Simulation summary

[r2SCAN] scheelite-type yttrium orthovanadate: volume = 11.8 Å³/atom [observed: YVO4 (I41/amd): volume 13.28 Å³/atom (diffraction)]
[PBE+D3(BJ)] HgS (mercuric sulfide) (P6_3mc, No. 186), point defect Sb_Hg (site 2 of 3), site fraction 1/18 (remark: doubtful: it includes the strain energy of another functional's geometry): substitutional energy = 1.00 eV
[r2SCAN] Sr3Ta2NbO9 (P-3m1, No. 164): formation energy from the elements = -3.12 eV/atom
[MACE-MPA-0 (machine-learned potential)] LuHf2Zr (P-6m2, No. 187): B_0 = 79 GPa
[r2SCAN] KSnAs (P63mc), (10-10) surface, 7.1 Å film: CBM depth below vacuum = 2.73 eV
[r2SCAN] In3AlGaN5 (Cm) (remark: doubtful: it includes the strain energy of another functional's geometry): energy relative to the composition-weighted average of In3Ga2N5 and In3Al2N5 in their Cm forms = 0.810 meV per atom
[PET-OMAD-S (machine-learned potential)] Co3NiSi8 (Pm-3m), As substituting for Si, 1 in 16: substitutional energy = 0.93 eV
[PBE] HfSeTe, neutral point defect Te_Se in a sheet, with +4.8% equibiaxial in-plane strain applied to a 36-atom cell: vertical height h between the lowest and highest atoms = 3.493 Å, mean radial displacement of the defect's first coordination shell (positive outward) = 0.046 Å, maximum host-atom displacement = 0.066 Å
[PBE] MnP-type NiSi (Pnma): volume = 12.2 Å³/atom [observed: volume 12.10 Å³/atom (diffraction)]
[PBE+SOC] AuCuSb2(10-10) slab (P-3m1, No. 164), 14.8 Å thin film: electron work function = 4.34 eV
[LDA] ordered PbS0.8Te0.2 (I4/m, No. 87), neutral point defect V_Pb (next to 4 S and 2 Te), 30-site supercell, all Δμ = 0 relative to the elemental phases: E_form = 1.65 eV
[r2SCAN] CaP3 (calcium triphosphide) (C2/m, No. 12): theoretical band gap E_g = 0.00 eV
[RPBE+U] niobium iron antimonide half-Heusler: theoretical largest spacing between adjacent energy levels near the Fermi level = 0.562 eV, theoretical ε(lowest unoccupied) − ε(highest occupied) = 0.562 eV [observed: band gap 0.51 eV (at an unstated temperature, from high-temperature transport measurements)]
[PBE] HfSnSe4 (C2/m, No. 12) (remark: doubtful: it includes the strain energy of another functional's geometry): formation energy from the elements = -0.80 eV/atom
[PBE] InGaPAs(010) slab (Cm, No. 8), 8.2 Å thin film: CBM depth below vacuum = 3.89 eV
[MACE-MPA-0 (machine-learned potential)] CdCuSe2 (R3m), (11-20) surface, 6.0 Å film: E_surf = 0.29 J/m²